First-principles data

According to r²SCAN+rVV10, Reuss's bound, as under hydrostatic pressure, bertrandite Be4Si2O7(OH)2 has a bulk modulus B of 73 GPa. When Be4Si2O7(OH)2 (Cmc21) is measured, the bulk modulus is 70 GPa (bertrandite, single crystal, isothermal, static compression).
At the GGA-PBEsol level, zinc-blende BeTe shows a bulk modulus B of 60 GPa. In the lab, it shows a bulk modulus of 66.8 GPa.
According to PBE0, L12 Zr3Al has a bulk modulus B of 104 GPa.
At the r²SCAN, Reuss's bound, as under hydrostatic pressure level, NaSi3BO8 (P-1) shows a bulk modulus B of 70 GPa. In the lab, it shows a bulk modulus of 68.7 GPa (triclinic feldspar, B ordered in T1o, high-pressure powder X-ray diffraction).
According to HSE06+D3, BaSO4 (No. 62) has a bulk modulus B of 60 GPa. Experimentally, it has a bulk modulus of 58.2 GPa (barite, single crystal, 298 K, adiabatic).
According to RPBE, antiferroelectric KCN has a bulk modulus B of 12 GPa. Experimentally, KCN (cubic, Fm-3m) has a bulk modulus of 14.3 GPa (single crystal, 298 K, derived from single-crystal elastic constants).
According to r²SCAN+rVV10, AlB2-type ScB2 has a bulk modulus B of 198 GPa. Experiment gives it a bulk modulus of 196 GPa (powder, high-pressure X-ray diffraction).
At the r²SCANh level, rock-salt RbF shows a bulk modulus B of 31 GPa. When RbF (Fm-3m) is measured, the bulk modulus is 27 GPa (rocksalt, adiabatic).
At the LDA level, chalcopyrite CuGaSe2 shows a bulk modulus B of 78 GPa. As measured, it has a bulk modulus of 71 GPa (chalcopyrite).
At the r²SCAN+rVV10 level, hexagonal La2O3 (P-3m1) shows a bulk modulus B of 125 GPa. Experiment gives it a bulk modulus of 113 GPa (A-type hexagonal).
At the PET-OMat, Reuss's bound at 300 K, on a structure that the potential relaxed and DFT didn't level, wurtzite CdSe shows a bulk modulus B of 42 GPa. In the lab, it shows a bulk modulus of 53 GPa (wurtzite).
According to r²SCAN, Reuss's bound at 300 K, alunite (KAl3(SO4)2(OH)6) has a bulk modulus B of 47 GPa.
According to revPBE+D3, zinc-blende ZnS has a bulk modulus B of 78 GPa. When ZnS (F-43m) is measured, the bulk modulus is 76.9 GPa (zincblende, experimental value quoted from literature).
At the PBE+D3, Reuss's bound, as under hydrostatic pressure level, O'3-NaNiO2 shows a bulk modulus B of 116 GPa. In the lab, it shows a bulk modulus of 119.6 GPa (monoclinic Jahn-Teller distorted layered, 290 K, high-pressure neutron powder diffraction).
According to r²SCAN+rVV10, fcc Pt has a bulk modulus B of 286 GPa. When Pt (Fm-3m) is measured, the bulk modulus is 280 GPa (polycrystal, annealed, commercial purity).
According to vdW-DF3-opt2, inverse spinel Fe2TiO4 (No. 74) has a bulk modulus B of 171 GPa. Experimentally, Fe2TiO4 (spinel, Fd-3m) has a bulk modulus of 147 GPa.